Computed values

| formula | space group | case | theory | remark | result | experiment |
|---|---|---|---|---|---|---|
| orthorhombic Ga₃N₂P | Cmc2₁ | - | evGW0@PBEsol | - | calculated VBM–CBM gap 2.86 eV | - |
| tetragonal ordered CdS₀.₂₅Se₀.₂₅Te₀.₅ | I-42m | - | r2SCAN | - | median of the energy distribution of optical transitions 5.122 eV | - |
| tetragonal CuPN₂ | I-42d | -2.4% uniaxial strain parallel to [001] | PET-OMat-S (machine-learned potential) | - | volume 9.7 Å3/atom | - |
| orthorhombic ordered Ge₀.₅Sn₀.₅Se₀.₇₅Te₀.₂₅ | Amm2 | - | rVV10 | - | hole eff. mass (directional harmonic avg.) 0.139 m₀ | - |
| AlAuF6 | R-3 | - | PBEsol | - | volume 12.4 Å3/atom | - |
| rhombohedral BaSrRhGe | R3m | (0001) biaxial strain, ε = -3% | r2SCAN | - | relative change in the (0001) interplanar spacing 0.905 % | - |
| orthorhombic Nb₃B₄ | Immm | +2.4% uniaxial strain parallel to [100] | PET-OMat-S (machine-learned potential) | - | volume 10.8 Å3/atom | unstrained Nb3B4 (Immm): volume 10.97 Å³/atom (diffraction) |
| CoPd5 | R32 | - | MEAM (force field) | - | compression modulus 235 GPa | - |
| rhombohedral ordered Zr₆Al₀.₅Ga₀.₅O | R-3 | (0001) biaxial strain, ε = +0.5% | r2SCAN | - | DOS near EF (about ±0.4 eV) 0.809 states/eV per atom; E_strained − E_unstrained 0.554 meV atom⁻¹; average in-plane normal stress (+ tensile, − compressive) 1.022 GPa | - |
| H-type La₂Si₂O₇ | - | -1.6% uniaxial strain parallel to [010] | PBEsol | without LO-TO splitting | top zone-centre optical mode 1010 cm⁻¹ | - |
| hexagonal HoCo₃B₂ | P6/mmm | - | HSE06 | doubtful | DOS near EF (about ±0.2 eV) 0.692 states/eV per atom; DOS spin polarization near EF -73.64 % | - |
| monoclinic Nb₂V₂B₃ | C2/m | - | r2SCAN | - | heat of formation -0.44 eV/atom | - |
| Cd5OTe4 | I-4m2 | at 1.5 GPa | AK13 | - | conduction-band effective mass 0.15 m₀ | - |
| tetragonal Ba₅In | P4/mmm | +1% uniaxial strain parallel to [100] | PET-OMat-S (machine-learned potential) | - | volume 56.4 Å3/atom | - |
| rhombohedral CaZnCdSeO₆ | R3 | at the lattice parameters of CaZnCdTeO₆ | B3PW91 | - | median of the energy distribution of optical transitions 10.40 eV | - |
| monoclinic MoPt₂Se₆ | C2/m | - | LDA | - | DOS near EF (about ±0.2 eV) 0.556 states/eV per atom; DOS spin polarization near EF 11.17 %; largest local spin magnetic moment μ_spin 0.986 μ_B | - |
| PdZnIn4 | P4/mmm | - | LDA+SOC | - | DOS near EF (about ±0.2 eV) 0.357 states/eV per atom | - |
| 3R-CuGaO₂ | - | +0.75% uniaxial strain parallel to [11-20] | HSE06 | - | conduction-band effective mass 0.46 m₀ | - |
| trigonal SrNb₂O₆ | P-31m | (0001) biaxial strain, ε∥ = -2.4%, ε⊥ = 0 | HSE06 | - | calculated smallest direct gap 5.491 eV; average in-plane normal stress (+ tensile, − compressive) -9.967 GPa | unstrained SrNb2O6 (P21/c): band gap 4.18 eV (powder, UV-vis diffuse reflectance absorption edge) |
| Li2TiF6 | P42/mnm | +0.8% biaxial strain in the (100) plane | G0W0+BSE | - | binding energy E_bind of the lowest momentum-direct exciton 3.144 eV; energy of the lowest optically active exciton 6.382 eV; RI at 589 nm (incl. excitons) 1.549 | - |
| orthorhombic ordered Hf₁.₅Ti₀.₅N | Amm2 | (001) biaxial strain, ε∥ = +1%, ε⊥ = 0 | HSE06 | - | calculated VBM–CBM gap 0.00 eV | - |
| monoclinic Ag₅Cu₃ | P2/m | (001) biaxial strain, ε = +1.6% | EAM (force field) | - | volume 15.3 Å3/atom | - |
| monoclinic Pb₇STe₆ | C2/m | (001) biaxial strain, ε = +0.5% | GFN1-xTB (tight binding) | - | volume 29.0 Å3/atom | - |
| trigonal HfCrCN | P3m1 | - | PBEsol | not the ground state | total magnetic moment per atom 0.27 μB/atom | - |
| orthorhombic ordered Mg₀.₅Zn₀.₅Na₂SiSe₄ | Amm2 | - | HSE12s | - | calculated smallest direct gap 2.227 eV | - |
| monoclinic Mg₂SnCdSe₄ | C2/m | (010) biaxial strain, ε = +0.75% | HSE06 | - | longest Se–X distance (X = first-shell neighbor) 2.970 Å; relative change in the (010) interplanar spacing -0.582 % | - |
| rhombohedral V₂CAs₂ | R-3m | (0001) biaxial strain, ε = +1.5% | LDA | - | DOS near EF (about ±0.2 eV) 0.647 states/eV per atom | - |
| Zr2FeIn3 | P63/mmc | on the lattice of Zr2FeAl3 | PBEsol+DMFT | - | maximum dynamically screened moment of a d shell in the paramagnetic state 0.808 μ_B; maximum equal-time d-shell moment 1.913 μ_B; quasiparticle mass enhancement factor m*/mb 1.391 | - |
| tetragonal ordered PdS₀.₅Se₀.₅ | P-4m2 | - | GAM | - | C13 71.09 GPa; C33 126.9 GPa; C44 12.37 GPa; Poisson's ratio (Voigt–Reuss–Hill average) 0.395; aggregate compressional wave velocity VP 3.799 km s⁻¹; aggregate shear-wave velocity VS 1.581 km s⁻¹ | - |
| monoclinic ordered In₀.₆₂₅Al₀.₁₂₅Ga₀.₂₅P₀.₁₂₅As₀.₈₇₅ | Pm | (100) biaxial strain, ε = -1.5% | HSE06 | - | length of lattice vector a 8.438 Å; lattice constant b 4.118 Å; c-axis length 11.68 Å; D_calc 5.301 g/cm^3; mean nearest-neighbor separation 2.519 Å; minimum first-shell coordination distance d_min of Ga 2.433 Å | - |
| hexagonal PuFe₃B₂ | P6/mmm | - | PBEsol | doubtful | compression modulus 228 GPa | - |
| AgAlSnTe4 | I-4 | - | PBEsol | - | volume 32.0 Å3/atom | - |